Calculated properties

monoclinic Ca2 Ru1 Si2 (C2/m, No. 12), (010) slab, slab thickness = 4.3 Å
functional: r²SCAN
E_vac − E_F: 2.39 eV

orthorhombic Ge3 Zr1 (Cmcm, No. 63), (001) slab, slab thickness = 5.7 Å
functional: HLE16
E_vac − E_F: 5.00 eV

rhombohedral Co4 Rh3 (R-3m, No. 166), (11-20) slab, slab thickness = 5.2 Å
functional: r2SCAN+rVV10
E_vac − E_F: 4.45 eV

PtNiAl3 (P3m1), (11-20) surface, 4.1 Å film
functional: PBEsol
E_vac − E_F: 4.70 eV

tetragonal Co4 Fe1 Ni4 (I4/mmm, No. 139), (001) slab, slab thickness = 6.9 Å
functional: HSE06
remark: doubtful: the run may have ended in a false, metastable or unconverged electronic or spin state
E_vac − E_F: 4.24 eV

trigonal Co2 Ni1 Rh1 (P3m1, No. 156), (11-20) slab, slab thickness = 7.7 Å
functional: r²SCAN
E_vac − E_F: 4.36 eV

Cu1 Sr2, thin film exposing the (110) face, ≈8-Å-thick layer
functional: HSE06
E_vac − E_F: 2.52 eV

tetragonal Cu4 Pt5 (I4/mmm, No. 139), (100) slab, slab thickness = 8.1 Å
functional: r2SCAN+SOC
E_vac − E_F: 4.90 eV

orthorhombic As1 Bi1 Sr1 (Cmcm, No. 63), (001) slab, slab thickness = 4.3 Å
functional: optB88-vdW
E_vac − E_F: 4.12 eV

tetragonal Ba2 Rh1 (P42/mnm, No. 136), (110) slab, slab thickness = 10.1 Å
functional: r²SCAN
E_vac − E_F: 2.08 eV

hexagonal Ir1 Rh1 Si2 Zn4 (P-6m2, No. 187), (11-20) slab, slab thickness = 4.0 Å
functional: r²SCAN
E_vac − E_F: 4.72 eV

orthorhombic Bi1 In2 Te1 (Cmcm, No. 63), (001) slab, slab thickness = 12.4 Å
functional: SG4
E_vac − E_F: 3.99 eV

Mg3Ga2Al, (010) film, about 7 Å thick ({001} on the underlying tetragonal axes)
functional: HSE12+SOC
E_vac − E_F: 3.55 eV

hexagonal Pt1 Te2 (P63mc, No. 186), 2D slab, 4 ML
functional: HISS+SOC
remark: doubtful
E_vac − E_F: 4.37 eV
experiment: Pt1 Te2 (1T, P-3m1): work function 4.65 eV (single crystal, (001) face, ultraviolet photoelectron spectroscopy)

tetragonal Au1 Ca2 Sr1 (P4mm, No. 99), (110) slab, slab thickness = 5.3 Å
functional: HSE06
E_vac − E_F: 2.61 eV

orthorhombic Cr1 La1 Se3 (Pnma, No. 62), (010) slab, slab thickness = 3.9 Å
functional: SOGGA
E_vac − E_F: 4.76 eV

W3RuIr2 (P4/mmm), (101) surface, 10.7 Å film
functional: vdW-DF-C09
E_vac − E_F: 4.27 eV

monoclinic Fe1 Ir2 Ni8 (C2/m, No. 12), (110) slab, slab thickness = 6.8 Å
functional: HISS
remark: doubtful: the run may have ended in a false, metastable or unconverged electronic or spin state
E_vac − E_F: 4.23 eV

tetragonal Mn3 Nb2 Ta1 (P4/mmm, No. 123), (110) slab, slab thickness = 6.4 Å
functional: r²SCAN
E_vac − E_F: 4.50 eV

Sc2AsTe (P63/mmc), (11-20) surface, 3.9 Å film
functional: PBEsol
E_vac − E_F: 4.22 eV

Ir1 Sc1 Y1 Zn1, thin film exposing the (110) face, ≈10-Å-thick layer
functional: BEEF-vdW
E_vac − E_F: 3.51 eV

TiVO4 (Pmma), (001) surface, 9.4 Å film
functional: r²SCAN
E_vac − E_F: 5.22 eV

BaPt4In6 (I-42m), (100) surface, 10.6 Å film
functional: PBEsol
E_vac − E_F: 4.27 eV

tetragonal Np (P4/nmm, No. 129), (100) slab, slab thickness = 4.6 Å
functional: PBEsol
E_vac − E_F: 3.61 eV

Zr2Nb2Pd (I4/mmm), (101) surface, 9.8 Å film
functional: r²SCAN
E_vac − E_F: 3.23 eV

monoclinic Al3 Si2 Y2 (C2/m, No. 12), (001) slab, slab thickness = 19.3 Å
functional: HSE06
E_vac − E_F: 3.77 eV

Sc4Co2Au (R-3m), (0001) surface, 14.2 Å film
functional: HSE06
E_vac − E_F: 2.80 eV

tetragonal Si4 Ta1 W1 (P4/mmm, No. 123), (110) slab, slab thickness = 9.1 Å
functional: PBEsol
E_vac − E_F: 4.33 eV

monoclinic ordered InP0.5Sb0.5 (P21/m, No. 11), (010) slab, slab thickness = 11.0 Å
functional: HSE06
E_vac − E_F: 4.27 eV

tetragonal Cu1 Mg4 Rh3 (I4/mmm, No. 139), (100) slab, slab thickness = 10.9 Å
functional: HSE06
E_vac − E_F: 4.08 eV

BaIrAs2, (001) film, about 11 Å thick (on the ordered crystal's own axes), with Co for the outermost Ir
functional: r²SCAN
E_vac − E_F: 3.23 eV

CaNbO3 (R3c), (11-20) surface, 8.3 Å film
functional: r2SCAN+D3(BJ)-ATM
E_vac − E_F: 3.03 eV